Task: estimate the HSE06 hybrid DFT result for Na3Sm3HfS8 (R-3m) (remark: 4f levels left out).
Answer: calculated band gap 2.78 eV

Task: estimate the HSE06 hybrid DFT result for Rb6US6 (R-3).
Answer: calculated band gap 2.41 eV

Q: What does HSE06 hybrid DFT give for Co2RhBr8 (C2/m)?
A: The calculated band gap is 0.13 eV.

Q: What does HSE06 hybrid DFT give for AuSb2O6 (P42/mnm)?
A: The calculated band gap is 0.07 eV.

When HfGe (Pnma) is measured, the band gap is 0 eV (metallic, no gap).
Task: estimate the r2SCAN meta-GGA result for HfGe (Fm-3m).
Answer: calculated band gap 0.00 eV

Task: estimate the HSE06 hybrid DFT result for Mo3Se2S2 (P1).
Answer: calculated band gap 0.00 eV

Task: estimate the HSE06 hybrid DFT result for Cu3PSe2S2 (Pmn21).
Answer: calculated band gap 1.58 eV

Task: estimate the HSE06 hybrid DFT result for AgOs(PO4)2 (C2/m).
Answer: calculated band gap 1.60 eV

Q: What does r2SCAN meta-GGA give for Ca6Pb2N (Fm-3m)?
A: The calculated band gap is 0.00 eV.

Q: What does r2SCAN meta-GGA give for ScNb2C3 (Pnma)?
A: The calculated band gap is 0.00 eV.

Task: estimate the HSE06 hybrid DFT result for sodium lanthanum titanate (R3).
Answer: calculated band gap 3.81 eV

Q: What does r2SCAN meta-GGA give for calcium selenite (P21/c)?
A: The calculated band gap is 4.82 eV.

Task: estimate the HSE06 hybrid DFT result for C12H10Cl2N2O4Pd (P-1).
Answer: calculated band gap 2.74 eV

Task: estimate the HSE06 hybrid DFT result for Ba6Sb2PSe (P21/c).
Answer: calculated band gap 0.00 eV

Task: estimate the HSE06 hybrid DFT result for C8H14N6S2Zn (P-1).
Answer: calculated band gap 2.50 eV

Q: What does HSE06 hybrid DFT give for EuYbI4 (P2/m)?
A: The calculated band gap is 2.78 eV.

Task: estimate the r2SCAN meta-GGA result for FeCoPt (I4mm).
Answer: calculated band gap 0.00 eV

Task: estimate the HSE06 hybrid DFT result for cesium magnesium phosphate (Pnma).
Answer: calculated band gap 6.29 eV

Task: estimate the GW (G₀W₀@r²SCAN) result for K2ZnO2 (Ibam).
Answer: calculated band gap 4.49 eV

Q: What does HSE06 hybrid DFT give for AgSbSCl2 (Cmcm)?
A: The calculated band gap is 1.71 eV.

Q: What does HSE06 hybrid DFT give for YbBiCl6 (C2)?
A: The calculated band gap is 2.87 eV.

Task: estimate the HSE06 hybrid DFT result for Y5AgS8 (I-4).
Answer: calculated band gap 2.56 eV

Task: estimate the HSE06 hybrid DFT result for Hg4TeSeS2 (I-42m).
Answer: calculated band gap 0.00 eV

Q: What does HSE06 hybrid DFT give for BaAg2SiSe3S (Cm)?
A: The calculated band gap is 1.40 eV.